Calculated properties

PbSn4SeTe4 [I4mm] was studied in DFT (PBEsol) (remark: doubtful: the gap is so narrow that the bands may be inverted), where its electron effective mass equals 0.18 electron masses.
CNP₂Ti₄ [P3̄m1, no. 164] was studied in r2SCAN meta-GGA, where its resistivity from phonons at 300 K (in the basal plane) equals 25.15 μΩ cm, its resistivity from phonons at 300 K (along c) equals 36.98 μΩ cm, its electron-phonon coupling constant λ equals 0.348 and its electrons' mean free path at 300 K equals 5.718 nm.
NiO₆SrTe [P312, no. 149] was studied in SevenNet-0+D3(BJ) (machine-learned potential), where its volume equals 13.4 Å³ per atom.
FeHf₂LiO₆ [R3, no. 146] (keeping the LiFeTi₂O₆ lattice) was studied in Hartree-Fock, where its largest spin moment on one atom equals 4.542 μB.
Within r2SCAN meta-GGA, NbPt₄W₃ [I4/mmm, no. 139] is found to have a formation energy of -0.31 eV per atom.
Within DFT (PBEsol), Si₆TaVW [Fmm2, no. 42] is found to have a phonon-limited resistivity at 300 K of 13.1 μΩ cm.
Within MACE-MPA-0 (machine-learned potential), Al3GaAs2Sb2 [C2] is found to have a volume of 26.4 Å³ per atom.
ordered Hf₀.₅Ti₀.₅Au [P4mm, no. 99] was studied in HSE06 hybrid DFT (remark: without LO-TO splitting), where its highest zone-center phonon equals 260 cm⁻¹.
Within SevenNet-0+D3(BJ) (machine-learned potential), α-N [Pa-3] (at 1.5 GPa) (remark: without LO-TO splitting) is found to have a highest zone-center phonon of 2434 cm⁻¹. As measured, N2 (Pa-3) at ambient pressure has a highest zone-centre phonon of 2328 cm⁻¹ (Raman).
Cu₂Ni₃Sn₂ [R3̄m, no. 166] was studied in r2SCAN meta-GGA, where its density of states within about 0.2 eV of the Fermi level equals 0.477 states/eV per atom.
Pb2Cd2SeSTe2 [Pm] was studied in r2SCAN meta-GGA (remark: doubtful), where its electron effective mass equals 0.19 electron masses.
Within DFT (PBEsol), I₅LiSn₂ [C2, no. 5] (uniaxial strain ε = +2% along [100]) (remark: without LO-TO splitting) is found to have a highest zone-center phonon of 214 cm⁻¹.